Calculated properties

WMoO6 (P2_1), uniaxially strained by -2.25% along [010]; GGA-PBEsol; calculated electronic band gap 1.47 eV
Cu3Fe2Ni5 (P4/mmm); WC (remark: doubtful: it includes the strain energy of another functional's geometry); ΔEf 0.06 eV per atom
HfWO5 (Amm2); SCAN (remark: doubtful: so small a gap may close between the k-points); calculated electronic band gap 0.08 eV
akimotoite (MgSiO3) (R-3), -1.5% biaxial strain in the (0001) plane; r²SCAN; volume 8.5 Å^3/atom [experiment: unstrained MgSiO3 (R-3): volume 8.75 Å³/atom (diffraction)]